Calculations on CoGdNi8Si2 [I41/amd] with PBE+U yield a largest spin moment on one atom of 6.910 μB.
With DFT-PBE, we obtain for a 2D sheet of Cl6CoCr (in the TiCrCl6 lattice) a largest spin moment on one atom of 2.784 μB.
Calculations on MgMnO3 [R-3] with DFT-PBE yield a largest spin moment on one atom of 2.379 μB. Experiment gives it an ordered moment of 2.527 μB (for Mn, 3 K, powder neutron diffraction).
With DFT-PBE, we obtain for CdMn3Te4 [P-3m1] a largest spin moment on one atom of 3.999 μB.
With DFT (r2SCAN), we obtain for Cr2Ga2In2O9 [Pbam] a largest spin moment on one atom of 2.860 μB.
With PBE+U, we obtain for AlF9Mn2 [C2/c] a largest spin moment on one atom of 3.870 μB.
With DFT (r2SCAN), we obtain for Ba2SrV2O8 [R3m] a largest spin moment on one atom of 0.000 μB.
Calculations on AlFeLa2O6 [R-3] (uniaxial [1-100] strain of +2.4%, laterally clamped) with DFT-PBEsol (remark: doubtful: the cells may be in different spin or electronic states, so their differences needn't come from the stated change) yield a largest spin moment on one atom of 3.958 μB, an energy relative to the unstrained cell of 4.986 meV/atom and a uniaxial stress, positive in tension of 7.128 GPa.
Calculations on Li2MnO2 [P-3m1] (+1.5% uniaxial strain along [0001]) with HSE03 yield a largest spin moment on one atom of 4.538 μB.
With DFT-PBE, we obtain for V6Co16Ge7 [Fm-3m] a largest spin moment on one atom of 0.000 μB.
Calculations on CuGe2O5Sn [P3m1] with LDA+U yield a largest spin moment on one atom of 0.123 μB.
With DFT (r2SCAN), we obtain for BiFe3Na4O8 [R-3m] a largest spin moment on one atom of 4.080 μB.
With DFT (LDA), we obtain for LaGdO3 (lanthanum gadolinium oxide) [P3m1] (under biaxial strain of +2% in the (0001) plane) a largest spin moment on one atom of 6.984 μB.
With DFT-PBE, we obtain for Mn2O4Y [I41/a] (remark: not the ground state) a largest spin moment on one atom of 2.847 μB and an energy relative to the C2/c structure of -127.4 meV/atom.
Calculations on GdNi2GaSi2 [Cmcm] with PBE+U yield a largest spin moment on one atom of 6.970 μB.
With revPBE, we obtain for K3CrF7 [P4/mbm] (+3% uniaxial strain along [100]) a largest spin moment on one atom of 1.856 μB.